ZrBr (R-3m) by optB86b-vdW → atomic volume 25 Å^3/atom [experiment: volume = 24.86 Å³/atom (diffraction)]
LuYO₂(O₂) (Cm) by r2SCAN+rVV10 → atomic volume 12 Å^3/atom
LiSn₄Se₅ (C2/m) by r2SCAN+rVV10 → atomic volume 25 Å^3/atom
CaAgZn (C2/m) by r²SCAN → atomic volume 22 Å^3/atom
SnP₃ (R-3m) by PBEsol → atomic volume 20 Å^3/atom [experiment: volume = 20.65 Å³/atom (diffraction)]
NiGaW₂O₈ (Pc) by r2SCAN+U → atomic volume 11 Å^3/atom
AlGeSe3 (P-31m) by r2SCAN+rVV10 → atomic volume 23 Å^3/atom
CaCu3Zn2 (Cmmm) by r²SCAN → atomic volume 16 Å^3/atom
CaZn2As2 (P-3m1) by r2SCAN+rVV10 → atomic volume 21 Å^3/atom [experiment: volume = 21.03 Å³/atom (diffraction)]
La₂RhAu (P2₁/m) by r²SCAN → atomic volume 26 Å^3/atom
Sr3MoO6 (Cmc21) by r²SCAN → atomic volume 18 Å^3/atom
AlGeTe (R-3m) by r²SCAN → atomic volume 29 Å^3/atom
Cs2Ag2F5 (P4/mmm) by r2SCAN+rVV10 → atomic volume 19 Å^3/atom
Ba₂PdCu (P6₃/mmc) by vdW-DF3-opt2 → atomic volume 35 Å^3/atom
B11 TiAg by r²SCAN → atomic volume 17 Å^3/atom [experiment: TiAg (P4/mmm): volume = 17.17 Å³/atom (diffraction)]
Rb₂Ti₆O₁₃ (C2/m) by r2SCANh → atomic volume 13 Å^3/atom